According to HSE12s, rhombohedral Rh3Y2Si (No. 166) has a volume of 17 Å³/atom.
According to DFT (PBEsol), trigonal ordered In0.25Ga0.75P0.5As0.5 (No. 156) (at 2 GPa) (remark: without LO-TO splitting) has a top optical phonon of 374 cm-1.
According to DFT-LDA, tetragonal GeP has a density of states within about 0.2 eV of the Fermi level of 0.198 states/eV per atom, a mean Fermi velocity of 15.16 10⁵ m/s, a Drude plasma energy (mean over directions) of 8.278 eV, a Drude plasma energy (in the basal plane) of 9.859 eV, a Drude plasma energy (along c) of 3.344 eV and a resistivity times mean free path, ρλ (mean over directions) of 10.90 10⁻¹⁶ Ω m².
At the DFT (PBEsol) level, tetragonal RhIrFeW (No. 119) shows a longitudinal speed of sound in a polycrystal of 5.581 km/s, a transverse speed of sound in a polycrystal of 3.115 km/s and an elastic Debye temperature of 432.9 K.
At the r2SCAN meta-GGA level, tetragonal TaYBa2O6 (remark: without LO-TO splitting) shows a top optical phonon of 815 cm-1.
According to HSE06 hybrid DFT, rhombohedral CuAgF6 (No. 148) has an energy of formation of -1.2 eV/atom.
At the WC level, AlN (F-43m) shows a computed band gap of 3.2 eV. As measured, AlN (F-43m) has a band gap of 5.34 eV (zincblende).
According to HSE06 hybrid DFT, tetragonal In2ZnAg3 (No. 123) has a computed band gap of 0.0 eV.
According to DFT (PBEsol), trigonal Cu3RbTeSe (No. 156) has a lowest optical phonon at the zone centre (negative if imaginary) of 52.81 cm⁻¹.
At the r2SCAN meta-GGA level, trigonal SnSrF6 (No. 149) shows a lattice constant a of 5.453 Å, a lattice constant c of 5.320 Å, a density of 3.883 g/cm³, a mean distance to the nearest neighbour of 2.029 Å, a shortest distance from Sn to its first shell of neighbours of 1.973 Å and a longest distance from Sn to its first shell of neighbours of 1.973 Å.
According to DFT (PBEsol), hexagonal Zr3N2S (No. 194) has a phonon-limited resistivity at 300 K of 34 μΩ cm.
According to r2SCAN meta-GGA, rhombohedral ordered HgS0.2Se0.2Te0.6 (No. 160) (-2% strain applied along the [0001] axis) has a lowest optical phonon at the zone centre (negative if imaginary) of 11.50 cm⁻¹.
At the MS2 level, beta-CoAl (remark: doubtful) shows a density of states within about 0.4 eV of the Fermi level of 0.453 states/eV per atom.
According to PET-MAD-S 1.6 (machine-learned potential), orthorhombic SnPtSe (No. 29) has a volume of 21 Å³/atom.
According to WC, wurtzite InP (No. 186) has a computed band gap of 0.5 eV. As measured, InP (P63mc) has a band gap of 1.42 eV (nanostructure, 300 K, photoluminescence).
According to r2SCAN meta-GGA, triclinic ordered BaGaTa0.5Nb0.5O5 (No. 2) (under biaxial strain of -1.2% in the (001) plane) has a lattice constant a of 5.762 Å, a lattice constant b of 5.865 Å, a lattice constant c of 7.544 Å, a density of 6.276 g/cm³, a mean distance to the nearest neighbour of 1.975 Å and a shortest distance from Nb to its first shell of neighbours of 1.960 Å.
According to PBEsol+SOC, tetragonal Al2GaCo3 (No. 123) has a density of states within about 0.2 eV of the Fermi level of 0.563 states/eV per atom.
At the SCAN level, Ba2MgCu (R3m) shows a density of states within about 0.2 eV of the Fermi level of 0.835 states/eV per atom and a mean Fermi velocity of 3.794 10⁵ m/s.
At the DFT-LDA level, InGaAl2N4 (Amm2) shows a volume of 12 Å³/atom.
At the mTASK level, rhombohedral Sb2Se2Te (No. 166) ([11-20]–[0001] shear strain: +4.5%) shows a computed smallest direct gap of 1.033 eV.
At the HSE06 hybrid DFT level, rhombohedral SnAl3Sr2 (No. 166) shows a computed band gap of 0.0 eV.
According to PET-OMAD-S (machine-learned potential), trigonal AlBNP (No. 156) (under biaxial strain of -0.75% in the (0001) plane) has a volume of 11 Å³/atom.
According to r2SCAN meta-GGA, VPt (P4/mmm) (+2% uniaxial strain along [001]) has a mean transverse strain of -0.462 %.
At the DFT (PBEsol) level, cubic Cr4MnCaSe8 (No. 216) (-1% strain applied along the [111] axis) shows a volume of 22 Å³/atom.
According to PET-MAD-S 1.6 (machine-learned potential), tetragonal CdZnZrLu (No. 139) has an elastic constant C44 of 45.27 GPa, a Poisson's ratio (Hill average) of 0.358, a longitudinal speed of sound in a polycrystal of 3.543 km/s, a transverse speed of sound in a polycrystal of 1.668 km/s and an elastic Debye temperature of 201.7 K.
According to DFT (PBEsol), tetragonal AgRb5O2Te (No. 123) has an energy of formation of -1.0 eV/atom.
According to DFT (PBEsol), trigonal Al2Pt2Ir (No. 164) (at 10 GPa) has a lowest optical phonon at the zone centre (negative if imaginary) of 132.7 cm⁻¹.
According to r2SCAN meta-GGA, orthorhombic RuV3 (No. 71) has a volume of 13 Å³/atom.
According to optPBE-vdW, trigonal BiSrCsBr6 (No. 149) (remark: without LO-TO splitting) has a top optical phonon of 153 cm-1.
According to HSE06 hybrid DFT, orthorhombic In2Ba (No. 74) ((001)-plane biaxial strain: +1.5%, cell clamped out of plane) has a density of states within about 0.2 eV of the Fermi level of 0.158 states/eV per atom, an energy relative to the unstrained cell of 3.593 meV/atom and a mean in-plane stress, positive in tension of 1.113 GPa.
At the DFT (PBEsol) level, orthorhombic InGaLu3N5 (No. 44) shows a lowest optical phonon at the zone centre (negative if imaginary) of -167.1 cm⁻¹.
According to HSEsol, tetragonal ZrTi4N4 (No. 87) has a computed band gap of 0.0 eV.